Simulation summary

At the r2SCAN level, the rubidium sulfide Rb₁₄S (space group R3̄, no. 148) shows a formation energy of -0.2 eV/atom.
According to r2SCAN, intermetallic La₄PaCoRu (space group Cc, no. 9) has a formation energy of -0.2 eV/atom.
According to r2SCAN, the technetium rhodium hydride TcRh₂H₂ (space group I4/mmm, no. 139) has a formation energy of 0.0 eV/atom.
According to r²SCAN+rVV10, PbTlSCl (space group P1̄, no. 2) has a formation energy of -0.9 eV/atom.
According to r2SCAN, PdSiS (space group P2₁3, no. 198) has a formation energy of -0.5 eV/atom.
According to r²SCAN+rVV10, GeSbTe₂Cl (space group R3m, no. 160) has a formation energy of -0.3 eV/atom.
According to r2SCAN, SrTeO₃ (space group Cc, no. 9) (without spin polarization) has a formation energy of -2.0 eV/atom.
According to r²SCAN+rVV10, the thallium calcium tin telluride Tl₂CaSnTe₄ (space group I4̄2m, no. 121) has a formation energy of -0.7 eV/atom.
According to r2SCAN, LiRb₂PS₄ (space group C2/c, no. 15) has a formation energy of -1.2 eV/atom.
At the PBE level, the sodium strontium antimonide NaSrSb (space group P6̄2m, no. 189) shows a formation energy of -0.8 eV/atom.
According to r2SCAN, NiSnSe (space group Pca21) has a formation energy of -0.3 eV/atom.
According to PBEsol, K₄RbBH₄ (space group Pmmn, no. 59) has a formation energy of -0.2 eV/atom.
According to PBEsol, the strontium platinum boride SrPtB (space group P6̄m2, no. 187) has a formation energy of -0.4 eV/atom.
At the r2SCAN level, the iron zinc nitride Fe₃ZnN (space group R3̄m, no. 166) shows a formation energy of -0.1 eV/atom.
According to r2SCAN, LiPd4H5 (space group I4/m) has a formation energy of -0.2 eV/atom.
At the r²SCAN+rVV10 level, NaHfSeS (space group R-3m) shows a formation energy of -1.6 eV/atom.
At the r2SCAN level, B1 LaAs shows a formation energy of -1.8 eV/atom. As measured, it has a formation enthalpy of -73 kcal/mol (NaCl structure).
According to r2SCAN, K₂C₂O₅ (space group Amm2, no. 38) has a formation energy of -1.6 eV/atom.
According to HSE06, the lead tin nitride PbSn₅N₈ (space group F4̄3m, no. 216) has a formation energy of 0.4 eV/atom.
According to r²SCAN+rVV10, NaAgSn2Te4 (space group R-3m) has a formation energy of -0.4 eV/atom.
According to r²SCAN+rVV10, LiBF₄ (space group Cc, no. 9) has a formation energy of -3.2 eV/atom. When LiBF4 (P3121) is measured, the formation enthalpy is -1843 kJ/mol (298.15 K, National Bureau of Standards critical evaluation of thermochemical measurements).
At the r2SCAN level, KIO₃ (space group R3, no. 146) shows a formation energy of -1.0 eV/atom. In experiments on KIO3 (P1), the formation enthalpy is -501.4 kJ/mol (298 K).
According to r2SCAN, the lanthanum iridium silicide LaIr₃Si₂ (space group P6/mmm, no. 191) has a formation energy of -1.0 eV/atom.
According to r²SCAN+rVV10, Rb2CuRhF6 (space group Fm-3m) has a formation energy of -2.3 eV/atom.
At the HSE06 level, the lithium hafnium oxide Li₂HfO₃ (space group C2/c, no. 15) shows a formation energy of -2.9 eV/atom. Measurements on it find a formation enthalpy of -1774 kJ/mol (monoclinic, 298 K).
At the PBE0 level, ilmenite-type TaLiO₃ shows a formation energy of -2.8 eV/atom. In experiments on TaLiO3 (rhombohedral, R3c), the formation enthalpy is -1416 kJ/mol (powder, 298 K, oxide melt solution calorimetry with thermochemical cycle).
According to r²SCAN+rVV10, the potassium copper gold iodide K₂CuAuI₄ (space group Fmm2, no. 42) has a formation energy of -0.9 eV/atom.
At the r²SCAN+rVV10 level, RbReO2Cl4 (space group P1) (no spin) shows a formation energy of -1.5 eV/atom.
According to r2SCAN, Cr₂C₃N₆ (space group R3̄c, no. 167) has a formation energy of -0.3 eV/atom.
According to r²SCAN+rVV10, Tl2CdSe4 (space group I-4) has a formation energy of -0.4 eV/atom.
According to r2SCAN, Mg4Rh2H11 (space group P4mm) has a formation energy of -0.3 eV/atom.
At the r2SCAN level, intermetallic Ni₂MnGa (space group I4/mmm, no. 139) shows a formation energy of -0.4 eV/atom. In the lab, Ni2MnGa (Fm-3m) shows a formation enthalpy of -119 kJ/mol (give or take 0.04, by high-temperature direct reaction calorimetry).